We ran B3LYP on wurtzite GaN and found that its theoretical direct band gap is 3.630 eV. As measured, it has a band gap of 3.42 eV (direct).

We ran MACE-MPA-0 (machine-learned potential) on Ga2AlNAs2 [Imm2] and found that its V/N is 18.5 Å³/atom.

When CaAl2ZrO6 [R32] (at 4.5 GPa) is calculated with DFT (PBEsol), the V/N is 9.6 Å³/atom.

When tetragonal perovskite SrRuO$_3$ [No. 140] ((001) in-plane biaxial strain of -3%) is calculated with DFT (PBEsol), the mean density of states in a window of roughly ±0.2 eV centred on E$_F$ is 0.605 states/eV per atom, the spin polarization near the Fermi level is -8.58 % and the maximum atom-resolved spin moment is 0.660 μ_B. As measured, unstrained SrRuO3 (Pnma) has an ordered moment of 1.4 μB (for Ru, neutron powder diffraction).

When 3C-SiC [No. 216] is calculated with HSEsol, the theoretical direct band gap is 5.696 eV. Experimentally, it has a smallest direct gap of 6.0 eV (cubic, 300 K).

We ran rigid-ion Morse (force field) on trigonal CoZnO$_2$ [No. 156] (remark: not the ground state; without LO-TO splitting) and found that its maximum zone-center phonon frequency (no LO-TO splitting) is 634 1/cm.

We ran MACE-MPA-0 (machine-learned potential) on chalcopyrite AgAlSe$_2$ and found that its minimum optical phonon frequency ω$_{min}$ at the Γ point (imaginary modes negative) is 23.20 1/cm.

We ran DFT (PBEsol) on tetragonal MoTiTe$_4$ [No. 123] ((001) in-plane biaxial strain of -1.5%) and found that its magnetization M is 0.36 μB per atom.

We ran BLYP on tetragonal TiMoRu$_3$Ir$_3$ [No. 99] (same cell size and shape as TiMoRu$_3$Ni$_3$) and found that its mean density of states in a window of roughly ±0.2 eV centred on E$_F$ is 0.735 states/eV per atom.

When cubic TiP [No. 225] (starting from the C2/m structure) is calculated with DFT (LDA) (remark: doubtful), the energy difference ΔE with respect to the P63/mmc phase is -64.56 meV per atom.

When orthorhombic Ba$_3$ZrTi$_2$O$_9$ [No. 38] (+3% biaxial (100) strain at constant perpendicular cell length) is calculated with DFT (PBE), the effective mass of electrons is 0.98 mₑ.

When tetragonal BaCaZr$_2$O$_6$ [No. 123] is calculated with DFT (PBEsol) (remark: doubtful: it includes the strain energy of another functional's geometry), the formation enthalpy is -3.43 eV/atom.

We ran rSCAN on monoclinic Sn$_5$Ge$_3$ [No. 8] (under uniaxial strain of +3% in the [010] direction, other dimensions fixed) and found that its mean density of states in a window of roughly ±0.2 eV centred on E$_F$ is 0.059 states/eV per atom.

When orthorhombic Pb$_4$S$_2$SeTe [No. 65] (+1% axial strain in the [010] direction) is calculated with DFT (PBE), the E$_{strain}$ is 1.037 meV per atom and the tension-positive uniaxial stress is 1.073 GPa.

We ran PET-OMat-S (machine-learned potential) on trigonal In$_2$AlN$_2$As [No. 156] and found that its formation enthalpy is -0.10 eV/atom.

When TiSiC2 [R3m] is calculated with r2SCAN+D3(BJ)-ATM, the minimum optical phonon frequency ω$_{min}$ at the Γ point (imaginary modes negative) is 179.5 1/cm.

We ran DFT (PBEsol) on tetragonal SnGeSi$_2$N$_4$ [No. 82] (at 8 gigapascals) and found that its V/N is 11.8 Å³/atom.

When calcite (CaCO$_3$) (+1.6% biaxial (0001) strain at constant perpendicular cell length) is calculated with DFT (r2SCAN), the theoretical direct band gap is 5.832 eV.

When hexagonal SrAlGe [No. 187] is calculated with AM05, the mean density of states in a window of roughly ±0.2 eV centred on E$_F$ is 0.407 states/eV per atom and the mean Fermi velocity ⟨v$_F$⟩ is 6.022 10⁵ m/s.

We ran SevenNet-0 (machine-learned potential) on CuNbO3 [R-3c] and found that its formation enthalpy is -1.84 eV/atom.

We ran PBE+D3(BJ) on rhombohedral LiAlO$_2$ [No. 160] (at 4.5 gigapascals) (remark: doubtful) and found that its hole effective mass m$_h$* harmonically averaged over directions is 1.082 mₑ.

We ran DFT (r2SCAN) on hexagonal TiReS$_4$ [No. 187] and found that its mean density of states in a window of roughly ±0.2 eV centred on E$_F$ is 0.673 states/eV per atom.

We ran r2SCAN+D3(BJ) on rhombohedral CdCl$_2$ [No. 166] and found that its minimum optical phonon frequency ω$_{min}$ at the Γ point (imaginary modes negative) is 137.1 1/cm.

We ran optB88-vdW on Fe6PdNi [P4/mmm] (-3% biaxial strain in the (001) plane) and found that its mean density of states in a window of roughly ±0.2 eV centred on E$_F$ is 1.014 states/eV per atom, its spin polarization near the Fermi level is -52.77 % and its maximum atom-resolved spin moment is 2.584 μ_B.

When trigonal Pb$_2$SnS$_3$ [No. 164] is calculated with SevenNet-0 (machine-learned potential), the Hill-averaged shear modulus G$_H$ is 21.39 GPa, the VRH Young's modulus is 56.19 GPa, the elastic stiffness c11 is 78.64 GPa, the elastic stiffness c12 is 32.31 GPa, the elastic stiffness c13 is 41.45 GPa and the elastic stiffness c33 is 64.96 GPa.

We ran DFT (PBE) on cubic LiMnAu$_2$ [No. 225] (at 2 gigapascals) and found that its V/N is 15.7 Å³/atom.

We ran DFT (PBE) on A15 Zr3Sn [Pm-3n] and found that its mean density of states in a window of roughly ±0.2 eV centred on E$_F$ is 1.382 states/eV per atom.

We ran DFT (PBE) on LaBiAl2O6 [R3] and found that its theoretical density is 7.321 g/cm^3, its average nearest-neighbor distance is 2.020 Å, its lattice parameter a is 5.428 Å, its cell parameter along the c axis is 13.28 Å and its mean bond length between the La site and its 6 nearest neighbours is 2.567 Å.

When a sheet of Hf$_3$ZrSe$_4$Te$_4$ (-3% in-plane biaxial strain) is calculated with DFT (PBE), the E$_{strain}$ is 19.09 meV per atom and the avg. in-plane σ$_{2D}$ (tension > 0) is -2.492 N/m.

When tetragonal YInAlN$_3$ [No. 107] (at 10 gigapascals) is calculated with DFT (LDA), the theoretical VBM–CBM gap is 0.78 eV.

We ran r2SCAN0 on TiO2-II [Pbcn] (-1.5% uniaxial strain along [001]) and found that its theoretical direct band gap is 5.386 eV. As measured, unstrained TiO2 (anatase, I41/amd) has a smallest direct gap of 3.5 eV.

We ran HSE06@PBE on rhombohedral Ru$_4$CSi$_3$ [No. 146] (remark: doubtful: the step to a band edge, which was taken from another method's bands, may not hold here) and found that its theoretical direct band gap is 0.447 eV.